{"formula": "BaSrTi2O6", "sg": "Fm-3m", "xc": "GGA-PBEsol", "electron effective mass m* [m₀]": 0.56}
{"formula": "SrAg₂Ga", "sg": "R3̄m, #166", "case": "in the unit cell of SrCu₂Ga", "xc": "r²SCAN", "mean nearest-neighbour distance [angstrom]": 2.694, "⟨d_NN⟩ (Ag site, 6-fold coordination) [angstrom]": 2.673}
{"formula": "FeMn₃Zn₄", "sg": "P4/mmm, #123", "case": "(001) in-plane biaxial strain of +3%", "xc": "GGA-PBEsol", "out-of-plane strain normal to (001) [%]": -4.257}
{"formula": "InAlZnO₄", "sg": "R3m, #160", "case": "(0001) biaxial strain, ε_∥ = +2%, ε_⊥ = 0", "xc": "LDA", "remark": "doubtful", "hole effective mass m_h* harmonically averaged over directions [m₀]": 2.078}
{"formula": "SbNbO4", "sg": "P-1", "xc": "GGA-PBEsol", "remark": "doubtful: it relaxed to a cell whose proportions differ from the given one's by over 8%", "V/N [Å³ per atom]": 13.6, "experimental value": "SbNbO4 (Pna21): volume = 13.47 Å³/atom (diffraction)"}
{"formula": "FeMnAsCl", "sg": "Pmm2, #25", "xc": "rev-vdW-DF2", "net magnetic moment μ [μ_B/atom]": 0.96}
{"formula": "Sr₂ZrFeO₆", "sg": "Fm3̄m, #225", "case": "-0.8% [110] uniaxial strain", "xc": "MACE-MPA-0 (machine-learned potential)", "strain energy E_s [meV per atom]": 0.404, "axial stress under uniaxial loading (tensile positive) [GPa]": -1.238}
{"formula": "TmPdCoGe₂", "sg": "P4/nmm, #129", "xc": "GGA-PBE", "lattice parameter a [angstrom]": 3.944, "lattice parameter c [angstrom]": 10.98}
{"formula": "lithium metathioborate", "sg": "R3m, #160", "case": "under an applied pressure of 8 GPa", "xc": "mBJ", "electron effective mass m* [m₀]": 0.47}
{"formula": "IrCo₃Si₈", "sg": "Cmmm, #65", "xc": "WC", "electronic DOS in a window of about ±0.4 eV centered on the Fermi energy [states/eV per atom]": 0.319}
{"formula": "Fe₂CoPd₂Ni", "sg": "Amm2, #38", "case": "+3% axial strain along [010] at fixed cross-section", "xc": "GGA-PBE", "mean nearest-neighbour distance [angstrom]": 2.594, "shortest bond length from Fe to its first coordination sphere [angstrom]": 2.576, "distance from iron to the furthest atom in its first coordination sphere [angstrom]": 2.735}
{"formula": "NaGaSSe", "sg": "R3m, #160", "xc": "PBE+D3(BJ)", "electronic DOS in a window of about ±0.2 eV centered on the Fermi energy [states/eV per atom]": 1.067, "mean Fermi speed [10⁵ m/s]": 2.523}
{"formula": "Cs₂AuInBr₆", "sg": "Fm3̄m, #225", "case": "under an applied pressure of 1.5 GPa", "xc": "HSE06+D3(BJ)", "calculated bandgap energy [eV]": 0.00}
{"formula": "Sc₂GaAl₃N₆", "sg": "Cm, #8", "xc": "MACE-MPA-0 (machine-learned potential)", "arithmetic mean of the Voigt and Reuss shear moduli [GPa]": 70.24, "E_VRH [GPa]": 182.9, "Voigt-Reuss-Hill Poisson ratio ν_VRH": 0.302, "polycrystalline longitudinal elastic wave velocity v_l [km s⁻¹]": 8.140, "transverse sound velocity v_t of the polycrystalline aggregate [km s⁻¹]": 4.337, "Debye characteristic temperature from elastic data [K]": 629.6}
{"formula": "ReSeTe", "case": "nanosheet, in the unit cell of WSeTe", "xc": "GGA-PBE", "electronic DOS in a window of about ±0.2 eV centered on the Fermi energy [states/eV per atom]": 0.423}
{"formula": "stishovite (silica)", "case": "-3.6% [110] uniaxial strain", "xc": "HSE06@PBE", "calculated bandgap energy [eV]": 7.78, "experimental value": "unstrained SiO2 (P42/mnm): optical gap = 8.75 eV (single crystal, 290 K, optical absorption threshold)"}